Simulation summary

La5Os2O12 in C2/m by r2SCAN meta-GGA => cell volume per atom 15.2 Å³/atom
C16H16N2 in P21/c by r²SCAN+rVV10 => cell volume per atom 9.3 Å³/atom
Ga₂CuPd₄Ca in R3̄m, rhombohedral by r2SCAN meta-GGA => cell volume per atom 16.6 Å³/atom
NpCrBa₂O₆ in Fm3̄m, cubic by r²SCAN+U => cell volume per atom 14.3 Å³/atom
ordered BaZn₂In₀.₅Al₁.₅ in P4̄m2, tetragonal by r2SCAN meta-GGA => cell volume per atom 23.2 Å³/atom
Bi₃Sn₉Ba₄ in P6₃/mmc, hexagonal by r2SCAN meta-GGA => cell volume per atom 33.0 Å³/atom
ZrScN in P3m1, trigonal by r2SCAN meta-GGA => cell volume per atom 16.2 Å³/atom
Zn₂Cu₃La₂ in Cmcm, orthorhombic by r2SCAN meta-GGA => cell volume per atom 19.8 Å³/atom
Mg₂ScY in Fm3̄m, cubic by r2SCAN meta-GGA => cell volume per atom 25.4 Å³/atom
SnAc₂At₂ in R3̄m, rhombohedral by r²SCAN+rVV10 => cell volume per atom 45.6 Å³/atom
Ba3BiPd2O9 in C2/c by r2SCAN meta-GGA => cell volume per atom 14.7 Å³/atom
PbKCsO₃ in C2/c, monoclinic by r2SCAN meta-GGA => cell volume per atom 20.7 Å³/atom
yttrium tantalate (YTaO₄) in P2₁/c, monoclinic by r2SCAN meta-GGA => cell volume per atom 12.4 Å³/atom; vs measured: YTaO4 (P2/c): volume 12.25 Å³/atom (diffraction)
Ru2AlP in Cmcm by r2SCAN meta-GGA => cell volume per atom 13.4 Å³/atom
V2CrNi in P4/mmm by r2SCAN meta-GGA => cell volume per atom 12.4 Å³/atom
Cu₄SrSbP₂ in P4/mmm, tetragonal by r2SCAN meta-GGA => cell volume per atom 17.8 Å³/atom